DFT results

- Lu2GaAlO6 (R3): MS2 computed smallest direct gap 4.440 eV
- SnPbZrTiO6 (Imm2), +2.4% biaxial strain in the (001) plane, other dimensions held: DFT-PBEsol (remark: doubtful) m<sub>e</sub>* 0.97 m_e
- ScTaO<sub>4</sub> (Cmmm): MACE-MPA-0 (machine-learned potential) V/N 12.2 A^3/atom
- GaAl<sub>2</sub>B<sub>3</sub>N<sub>6</sub> (Amm2): DFT (LDA) (remark: doubtful) hole effective mass (harmonic mean over directions) 0.931 m_e
- L10 FeNi (P4/mmm): DFT-PBEsol V/N 10.8 A^3/atom; vs lab value: volume 11.49 Å³/atom (diffraction)
- Ge3Si5 (Pmm2), +4.5% biaxial strain in the (001) plane, other dimensions held: DFT-PBEsol softest optical mode frequency at q = 0 (negative if unstable) 97.78 cm⁻¹
- BiGaSe<sub>2</sub>Te (P3m1), at 1 GPa: r²SCAN+D3(BJ) computed VBM–CBM gap 0.00 eV
- CdHgSTe (R3m), at 1.5 GPa: MACE-MPA-0 (machine-learned potential) (remark: without LO-TO splitting) top zone-centre optical mode 232 cm⁻¹
- InSe (Pnnm), using the InS cell parameters: DFT-PBEsol (remark: without LO-TO splitting) top zone-centre optical mode 247 cm⁻¹; vs lab value: unstrained InSe (γ (3R), R3m): highest zone-centre phonon 225 cm⁻¹ (single crystal, A1 nonpolar mode, Raman scattering)
- ReSTe (F-43m): PET-OMat-S (machine-learned potential) isotropic shear modulus μ (Hill approximation) 42.44 GPa, Young's modulus (Voigt–Reuss–Hill average) 106.5 GPa, elastic constant C<sub>11</sub> 115.8 GPa, elastic constant C<sub>12</sub> 50.41 GPa, elastic constant C<sub>44</sub> 50.54 GPa, polycrystalline Poisson's ratio ν (Hill average) 0.254
- HfGeO<sub>4</sub> (P-4m2), using the HfSnO<sub>4</sub> cell parameters: DFT-PBE mean nearest-neighbour distance 2.003 Å, average nearest-neighbor distance at the 4-coordinate Ge site 1.990 Å
- fluorite-type LuH2 (Fm-3m), -2% biaxial strain in the (001) plane: rSCAN mean density of states in a window of roughly ±0.2 eV centred on E<sub>F</sub> 0.180 states/eV per atom, Fermi-surface average of v<sub>F</sub> 7.714 10⁵ m/s
- Cu<sub>2</sub>Ge<sub>2</sub>Se<sub>3</sub>Te (Pm): rev-vdW-DF2 V/N 20.4 A^3/atom
- InSc4N5 (R-3m): PET-OMAD-S (machine-learned potential) V/N 11.4 A^3/atom
- zinc-blende AlP (F-43m), at 1.5 GPa: DFT-PBEsol average electronic part of the relative permittivity 8.312, long-wavelength index of refraction (isotropic average) 2.883, linear birefringence (e-ray index minus o-ray index) 0.000; vs lab value: AlP (F-43m) at ambient pressure: electronic permittivity 7.5 (300 K); AlP (zincblende, F-43m) at ambient pressure: refractive index 3 (at 500 nm)
- SnSi<sub>2</sub>O<sub>6</sub> (C2), biaxial ε<sub>∥</sub> = +0.8%, (001) plane: rigid-ion Morse (force field) V/N 15.0 A^3/atom
- In4AlP5 (Cm): DFT-PBEsol m<sub>e</sub>* 0.08 m_e
- GeSi<sub>5</sub>C<sub>5</sub>Sn (Pm), biaxial ε<sub>∥</sub> = +1%, (001) plane: PET-MAD-S 1.6 (machine-learned potential) V/N 12.7 A^3/atom
- Ru<sub>2</sub>RhCo (Pmm2): DFT-PBEsol lattice parameter along the a axis 2.665 Å, cell length b 4.164 Å, c lattice constant 4.569 Å, ρ 11.92 g cm⁻³, mean nearest-neighbour distance 2.570 Å, shortest bond length from Co to its first coordination sphere 2.554 Å
- IrRh<sub>2</sub>NiAl<sub>4</sub> (Pmm2): SevenNet-l3i5 (machine-learned potential) V/N 13.4 A^3/atom
- ZrAl3-type Pd<sub>3</sub>In (I4/mmm), initialized in form 1 of I4/mmm: PET-OMAD-S (machine-learned potential) V/N 15.6 A^3/atom
- YSb<sub>2</sub>BN<sub>4</sub> (Cm), at 6 GPa: DFT-PBEsol hole effective mass (harmonic mean over directions) 0.734 m_e
- Co<sub>4</sub>HfZrSi<sub>4</sub> (Cmmm): DFT-PBEsol (remark: doubtful: it includes the strain energy of another functional's geometry) E<sub>form</sub> -0.85 eV/atom
- MgZn<sub>3</sub>O<sub>4</sub> (R3m), uniaxially strained by +1% along [1-100]: DFT-PBEsol hole effective mass (harmonic mean over directions) 0.561 m_e, E(ε) − E(0) 0.389 meV/atom, σ (uniaxial, tension positive) 1.167 GPa
- CuInSn (I4mm): PBE+D3(BJ) (remark: doubtful) mean density of states in a window of roughly ±0.2 eV centred on E<sub>F</sub> 0.464 states/eV per atom, Fermi-surface average of v<sub>F</sub> 10.06 10⁵ m/s
- Pb<sub>2</sub>TeSe (P4/mmm): rev-vdW-DF2 lattice parameter along the a axis 4.494 Å, c lattice constant 6.357 Å, ρ 8.031 g cm⁻³, mean nearest-neighbour distance 3.178 Å
- Cd<sub>3</sub>Zn<sub>2</sub>S<sub>3</sub>Se<sub>2</sub> (R3m): DFT (LDA) computed VBM–CBM gap 1.12 eV
- S (Pm-3m), uniaxially strained by +1.5% along [111]: vdW-DF-C09 (remark: doubtful: the k-mesh, or the interpolation on it, may be too coarse) E(ε) − E(0) -0.496 meV/atom, σ (uniaxial, tension positive) 0.080 GPa
- MgGa<sub>2</sub>GeN<sub>4</sub> (Pmm2): PET-MAD-S 1.6 (machine-learned potential) bulk modulus 162 GPa
- GaAl3N4 (Pm): GW (G0W0 from PBE) computed VBM–CBM gap 4.82 eV; vs lab value: Al0.75Ga0.25N (alloy, wurtzite, P63mc): band gap 5.25 eV (film, 300 K, deep-UV photoluminescence)
- WMoN<sub>2</sub> (P-3m1), biaxial ε<sub>∥</sub> = +3%, (11-20) plane: PET-OMAD-S (machine-learned potential) E(ε) − E(0) 37.09 meV/atom, mean in-plane normal stress in the tension-positive convention 19.94 GPa
- Li2Sb2O3Te3 (R3), -3% uniaxial strain along [0001], other dimensions held: DFT-PBEsol mean nearest-neighbour distance 2.322 Å, shortest bond length from Te to its first coordination sphere 2.895 Å, distance from tellurium to the furthest atom in its first coordination sphere 3.297 Å